{"formula": "La5YO9", "sg": "P3m1", "xc": "DFT-PBE", "V/N [Å³/atom]": 16.1}
{"formula": "NbAl2", "sg": "I4/mmm", "case": "3 GPa", "xc": "DFT-r2SCAN", "theoretical VBM–CBM gap [eV]": 0.00}
{"formula": "GeSi11", "sg": "Pmm2", "case": "+2% uniaxial strain along [010]", "xc": "GFN1-xTB (tight binding)", "V/N [Å³/atom]": 22.4}
{"formula": "Ge2WCrTe6", "case": "sheet", "xc": "PW91", "WF [eV]": 4.54}
{"formula": "TiMoN2", "sg": "P-3m1", "xc": "DFT-PBEsol", "E_f [eV atom⁻¹]": -1.20}
{"formula": "BaSrTi2O6", "sg": "I4mm", "case": "+5.4% shear strain between [100] and [001]", "xc": "DFT-PBEsol", "remark": "doubtful: the cells may differ in a second way, such as a distortion that only some of them made, so their differences needn't come from the stated change", "electron effective mass [m₀]": 0.68}
{"formula": "SnGeO2", "sg": "Cmc21", "case": "at 1.5 GPa", "xc": "rev-vdW-DF2", "lattice parameter a [angstrom]": 4.646, "b-axis lattice constant [angstrom]": 4.860, "unit cell dimension c [angstrom]": 11.17, "ρ [g/cm3]": 5.883, "⟨dNN⟩ [angstrom]": 1.987, "minimum first-shell coordination distance d_min of Sn [angstrom]": 2.156}
{"formula": "HfSiC2", "sg": "P3m1", "xc": "WC", "hole effective mass (harmonic mean over directions) [m₀]": 0.778}
{"formula": "K2Br3", "sg": "R-3c", "case": "8 GPa", "xc": "DFT-r2SCAN", "V/N [Å³/atom]": 26.2}
{"formula": "ScTaO4", "sg": "Cmmm", "case": "-2.4% biaxial strain in the (001) plane", "xc": "MACE-MPA-0 (machine-learned potential)", "total energy per atom referenced to zero strain [meV/atom]": 15.92, "mean in-plane normal stress in the tension-positive convention [GPa]": -9.008}
{"formula": "CuAu-ordered Al0.5Ga0.5N", "case": "biaxial ε∥ = -2%, (001) plane", "xc": "DFT-PBEsol", "lowest Γ-point phonon frequency excluding acoustic modes (imaginary reported as negative) [cm-1]": 245.3}
{"formula": "C", "case": "freestanding sheet, uniaxially strained in-plane by +1%, normal to a shortest lattice vector, remaining dimensions unchanged", "xc": "DFT-PBE", "WF [eV]": 4.29}
{"formula": "FeCoNi", "sg": "I4mm", "xc": "EAM (force field)", "K0 [GPa]": 153, "expt.": "FeCoNi (alloy, Fm-3m): bulk modulus 177 GPa (from single-crystal sound velocities)"}
{"formula": "PbV2P4O14", "sg": "P-1", "case": "lattice fixed to that of CdV2P4O14", "xc": "DFT-PBE", "largest on-site spin moment [μ_B]": 1.863}
{"formula": "α-cristobalite-like CO2", "sg": "P41212", "xc": "CHGNet 0.3.0 (machine-learned potential)", "V/N [Å³/atom]": 7.8, "expt.": "CO2 (Pa-3): volume 14.82 Å³/atom (150 K, diffraction)"}
{"formula": "WN", "sg": "P63mc", "case": "biaxial ε∥ = -2.4%, (0001) plane", "xc": "DFT-PBEsol", "density of states N(E) averaged over approximately EF ± 0.2 eV [states/eV per atom]": 0.615, "average electron speed at the Fermi level [10⁵ m/s]": 4.287, "total energy per atom referenced to zero strain [meV/atom]": 20.95, "mean in-plane normal stress in the tension-positive convention [GPa]": -12.50}
{"formula": "Pt3Te2", "case": "sheet, -1% biaxial strain in its plane", "xc": "DFT-PBE", "total energy per atom referenced to zero strain [meV/atom]": 3.283, "mean in-plane stress (σxx + σyy)/2 (negative in compression) [N/m]": -2.151}
{"formula": "HfCrN2", "sg": "P-6m2", "xc": "r2SCAN+rVV10", "remark": "doubtful", "density of states N(E) averaged over approximately EF ± 0.2 eV [states/eV per atom]": 0.339}
{"formula": "AgCuGa2O4", "sg": "P-6m2", "xc": "DFT-PBEsol", "ρ [g/cm3]": 6.816, "⟨dNN⟩ [angstrom]": 1.948, "lattice parameter a [angstrom]": 2.978, "unit cell dimension c [angstrom]": 11.89, "average nearest-neighbor distance at the 2-coordinate Ag site [angstrom]": 2.084}
{"formula": "Sb2SeTe2", "case": "freestanding sheet, isotropic in-plane strain of +1.2%", "xc": "HSE06@PBE", "theoretical VBM–CBM gap [eV]": 1.09}
{"formula": "MgO", "sg": "P42/mnm", "xc": "DFT-PBEsol", "lowest Γ-point phonon frequency excluding acoustic modes (imaginary reported as negative) [cm-1]": 103.3, "direction-averaged optical dielectric constant": 2.946, "expt.": "MgO (Fm-3m): electronic permittivity 3 (square of refractive index)"}
{"formula": "CaCN2", "sg": "R-3m", "xc": "DFT-r2SCAN", "remark": "without LO-TO splitting", "highest Γ-point phonon frequency [cm-1]": 2102, "expt.": "highest zone-centre phonon 2031 cm⁻¹ (powder, IR absorption)"}
{"formula": "Bi2RuFeO6", "sg": "R3", "case": "-1.5% biaxial strain in (0001), no Poisson relaxation", "xc": "DFT-PBEsol", "largest on-site spin moment [μ_B]": 3.540, "total energy per atom referenced to zero strain [meV/atom]": 7.742, "mean in-plane normal stress in the tension-positive convention [GPa]": -6.590}
{"formula": "A15 Nb3Ge", "sg": "Pm-3n", "xc": "DFT-PBE", "V/N [Å³/atom]": 17.2, "expt.": "volume 17.25 Å³/atom (diffraction)"}
{"formula": "Ge2SiN4", "sg": "P21/m", "case": "+1% uniaxial deformation along [001]", "xc": "PBE0@PBE", "theoretical minimum direct band gap [eV]": 4.863}
{"formula": "wurtzite GaP", "sg": "P63mc", "xc": "DFT-PBE", "hole effective mass (harmonic mean over directions) [m₀]": 0.241, "expt.": "GaP (phase not stated): hole mass 0.6 m_e (4 K)"}
{"formula": "TaWSe4", "sg": "P-6m2", "xc": "MACE-MPA-0 (machine-learned potential)", "remark": "doubtful: it includes the strain energy of another functional's geometry", "E_f [eV atom⁻¹]": -0.68}
{"formula": "ordered Ta0.875Nb0.125C", "sg": "C2/m", "case": "biaxial ε∥ = +2%, (001) plane", "xc": "DFT-PBE", "d_max from Nb to its first coordination shell [angstrom]": 2.278, "strain along the (001) plane normal [%]": -1.290}
{"formula": "Ca3NSb", "sg": "Pm-3m", "xc": "DFT-PBE", "remark": "without LO-TO splitting", "highest Γ-point phonon frequency [cm-1]": 306}
{"formula": "MgCdAl4O8", "sg": "F-43m", "xc": "DFT-PBEsol", "K0 [GPa]": 190}
{"formula": "VNb2TaC4", "sg": "R3m", "xc": "DFT-r2SCAN", "remark": "doubtful: it includes the strain energy of another functional's geometry", "E_f [eV atom⁻¹]": -0.65}
{"formula": "CaCrO4", "sg": "I41/amd", "case": "-0.75% biaxial strain in the (001) plane", "xc": "DFT-PBE", "strain along the (001) plane normal [%]": 0.410}